Simulation summary

| Formula | Space group | Method | Result | lab value |
|---|---|---|---|---|
| ZnHgSeTe | #25 | PET-OMat-S (machine-learned potential) | shear modulus (Hill average) 17.61 GPa; Young's modulus (Hill average) 46.39 GPa; Poisson's ratio (Hill average) 0.317; longitudinal speed of sound in a polycrystal 3.171 km/s; transverse speed of sound in a polycrystal 1.642 km/s; elastic Debye temperature 176.1 K | - |
| wurtzite SiGe | P63mc | GGA-PBE | shear modulus (Hill average) 55.68 GPa; Young's modulus (Hill average) 133.5 GPa; energy relative to the Imm2 structure 16.96 meV/atom; Poisson's ratio (Hill average) 0.199; Vickers hardness (empirical estimate) 8.408 GPa | - |
| Cd3HgSe2Te2 | Pmm2 | MACE-MPA-0 (machine-learned potential) | shear modulus (Hill average) 13.01 GPa; Young's modulus (Hill average) 34.89 GPa; Poisson's ratio (Hill average) 0.341; longitudinal speed of sound in a polycrystal 3.026 km/s; transverse speed of sound in a polycrystal 1.488 km/s; elastic Debye temperature 154.2 K | - |
| zinc-blende indium(III) antimonide | #216 | optB88-vdW | shear modulus (Hill average) 18.44 GPa; Young's modulus (Hill average) 47.57 GPa; elastic constant C11 54.08 GPa; elastic constant C12 29.53 GPa; elastic constant C44 24.23 GPa; Poisson's ratio (Hill average) 0.290 | shear modulus 24.2 GPa (zincblende, isotropic polycrystal average), Young's modulus 61.9 GPa (zincblende, isotropic polycrystal average), C11 69.18 GPa (sphalerite, single crystal, extrapolated to 0 K), C12 35.31 GPa, C44 30.19 GPa (single crystal, 298 K), Poisson's ratio 0.298 (isotropic average of measured elastic constants) |